Simulation summary

WMoS4, two-dimensional crystal, uniaxially strained in-plane by +3%, normal to a shortest lattice vector by GFN1-xTB (tight binding) => softest optical mode frequency at q = 0 (negative if unstable) 113.7 cm⁻¹
wurtzite MgTe (P63mc) by BLYP => V/N 36.2 A^3/atom; vs lab value: volume = 32.42 Å³/atom (diffraction)
Au2In (P63/mmc) by PBEsol => N(E) within ~0.2 eV of E_F 0.251 states/eV per atom
wurtzite aluminum antimonide (#186) by PBE+D3 => calculated lowest direct band-gap energy E_dir 1.057 eV; vs lab value: AlSb (F-43m): smallest direct gap = 2.22 eV (300 K)
PdAg3Au2Sn2 (Pm), +1% biaxial strain in the (010) plane by PBE => a 5.224 Å, unit cell dimension b 4.744 Å, c-axis length 6.131 Å, density 11.60 g/cm^3, mean nearest-neighbour distance 2.918 Å, shortest bond length from Ag to its first coordination sphere 2.918 Å
Li2TaNbP2F2 (P-6m2) by PBEsol => V/N 13.3 A^3/atom
KFeTe2 (#15) by PBEsol => net magnetic moment μ 0.00 μ_B/atom
GeSb2Se4, two-dimensional crystal by PBE0@PBE (remark: doubtful) => ionization energy 6.14 eV